Simulation summary

* ordered WSe<sub>1.25</sub>Te<sub>0.75</sub> in #156, -1% [1-100] uniaxial strain: HSE06 computed band gap E<sub>g</sub> 1.1 eV
* Sr2CeSnO6 in P4/mmm: HSE06 computed band gap E<sub>g</sub> 4.5 eV
* Pb2SSe in R-3m, -1% uniaxial strain along [1-100]: HSE06 computed band gap E<sub>g</sub> 0.8 eV [experiment: unstrained PbS0.5Se0.5 (alloy, Fm-3m): band gap 0.33 eV (300 K)]
* Al<sub>3</sub>Ga<sub>2</sub>InN<sub>6</sub> in #8: HSE06@PBE computed band gap E<sub>g</sub> 3.1 eV